Calculated properties

We ran DFT-r2SCAN on Cu3 Fe3 Ni2 (P4/mmm) and found that its volume is 11.4 Å³/atom.
Experimentally, Li2 Ni1 O2 (Immm) has a volume of 9.39 Å³/atom (diffraction). When Li2 Ni1 O2 (P$\bar{3}$m1) is calculated with r²SCAN+U, the volume is 8.3 Å³/atom.
We ran DFT-r2SCAN on Au2 Cu1 Ta1 Te4 (P$\bar{4}$2m) and found that its volume is 29.4 Å³/atom.
We ran DFT-r2SCAN on F3 Mg2 Nb1 O2 (Pmn2$_1$) and found that its volume is 10.9 Å³/atom.
When Ni1 Os5 W4 (Amm2) is calculated with DFT-r2SCAN, the volume is 14.5 Å³/atom.
We ran r²SCAN+U on Ni3 O16 Zn10 (P2/m) and found that its volume is 10.0 Å³/atom.
Measurements on La1 Sn3 (Pm-3m) find a volume of 27.17 Å³/atom (diffraction). When La1 Sn3 (Cmcm) is calculated with DFT (LDA), the volume is 27.6 Å³/atom.
We ran DFT-r2SCAN on Li8ZrW6N12 (P-31m) and found that its volume is 9.3 Å³/atom.
We ran r²SCANh on BaTa6O16 (Amm2) and found that its volume is 13.0 Å³/atom.
When La1 Ni1 O2 (P4/mmm) is calculated with r²SCAN+U, the volume is 13.2 Å³/atom.
We ran r²SCAN+rVV10 on Cs4Cd3Te7 (Cm) and found that its volume is 41.5 Å³/atom.
We ran DFT-HSE06 on ScNb3O6 (P-62m) and found that its volume is 11.9 Å³/atom.
When Cs2Ni2W3O12 (P213) is calculated with r²SCAN+U, the volume is 16.7 Å³/atom.
Experimentally, Zn2SiO4 (R-3) has a volume of 12.52 Å³/atom (diffraction). When Zn2SiO4 (Pmn21) is calculated with DFT-r2SCAN, the volume is 12.5 Å³/atom.
When Ge1 Mn3 N8 Re1 Zn3 (R3m) is calculated with DFT-r2SCAN, the volume is 11.9 Å³/atom.
When In3 Ir1 (P4$_2$/mnm) is calculated with r²SCAN+rVV10, the volume is 22.2 Å³/atom.
When Al3 O12 Sc1 Ti4 (R3) is calculated with DFT-r2SCAN, the volume is 9.9 Å³/atom.
We ran DFT-r2SCAN on Sc1 Se2 Tb1 (R$\bar{3}$m) and found that its volume is 22.1 Å³/atom.
We ran r²SCANh on Ga1 Mn2 Ni1 O6 (P1) and found that its volume is 9.6 Å³/atom.
We ran DFT-r2SCAN on In1 Na1 Te4 Zn2 (Pmn2$_1$) and found that its volume is 33.1 Å³/atom.
We ran r²SCAN+rVV10 on K2InGaSn4 (P21) and found that its volume is 30.0 Å³/atom.
We ran DFT-r2SCAN on ordered AuIn$_{0.5}$Al$_{0.5}$Te$_2$ (I222) and found that its volume is 32.4 Å³/atom.
When As1 Ge1 Ir1 Pt1 S2 (Pca2$_1$) is calculated with r²SCAN+rVV10, the volume is 16.6 Å³/atom.
We ran DFT-r2SCAN on Ge3 Hf3 Mg2 (P6$_3$/mcm) and found that its volume is 18.6 Å³/atom.